According to HSEsol, the (0 1 0) surface of double perovskite NiMnIn2O6 (5.3 Å film) (remark: doubtful: the result may have an error that comes from the set-up or the analysis) has a largest local magnetic moment (spin contribution) of 2.700 μ_B. According to HISS, FeLaBaO4 (I4mm, No. 107) has a largest local magnetic moment (spin contribution) of 4.154 μ_B. At the HLE17 level, Mn4MgO8 (C2, No. 5) shows a largest local magnetic moment (spin contribution) of 3.800 μ_B. According to GGA-PBEsol, a neutral V vacancy in K2BaMnV2O8 (P-3m1) (28-atom cell) (remark: doubtful: the result may have an error that comes from the set-up or the analysis) has a largest local magnetic moment (spin contribution) of 2.572 μ_B. According to GGA-PBEsol, a thin (110)-oriented layer of GaFeV (about 10 Å thick, with Zn for the outermost Ga) (remark: doubtful) has a largest local magnetic moment (spin contribution) of 0.302 μ_B. According to HSE, the (110) surface of rutile VO2 (P42/mnm) (6.4 Å film) has a largest local magnetic moment (spin contribution) of 0.876 μ_B. At the vdW-DF level, HfCr2CaO6 (R3, No. 146) shows a largest local magnetic moment (spin contribution) of 2.556 μ_B. According to r²SCAN, MnLi2F5 (C2/c, No. 15) has a largest local magnetic moment (spin contribution) of 3.427 μ_B. According to GGA-PBEsol, the (11-20) surface of CoFeMn2 (R3m, No. 160) (4.9 Å film) (remark: doubtful) has a largest local magnetic moment (spin contribution) of 2.845 μ_B. At the AK13 level, NbTiF6 (Fm-3m, No. 225) shows a largest local magnetic moment (spin contribution) of 1.804 μ_B. According to GGA-PBEsol, IrCa4O6 (R-3c, No. 167) has a largest local magnetic moment (spin contribution) of 0.478 μ_B. In experiments on it, the ordered moment is 0.42 μB (for Ir, 4 K, neutron powder diffraction). At the GGA-PBEsol level, the (0 1 0) surface of VMg5O6 (C2/m, No. 12) (9.0 Å film) shows a largest local magnetic moment (spin contribution) of 1.641 μ_B. At the BLYP level, MnBaCO3F2 (P63/m, No. 176) shows a largest local magnetic moment (spin contribution) of 4.551 μ_B. At the r²SCAN level, the (11-20) surface of RhSrF6 (R-3m, No. 166) (3.6 Å film) shows a largest local magnetic moment (spin contribution) of 0.648 μ_B. According to HSE, AlCuF6 (R-3, No. 148) has a largest local magnetic moment (spin contribution) of 1.275 μ_B. According to HSE, the (1 1 1) surface of ReTl2Cl6 (Fm-3m, No. 225) (11.2 Å film) (remark: not the ground state) has a largest local magnetic moment (spin contribution) of 2.090 μ_B.